Calculated properties

DFT-PBEsol gives L12 TiPd3 [Pm-3m] an a of 3.869 Å. When it is measured, a = 3.82 Å (diffraction).

DFT-PBEsol predicts that ordered Zr0.5Ti0.5N [C2/m] has an a of 16.16 Å, a b-axis length of 3.109 Å and a c of 5.390 Å.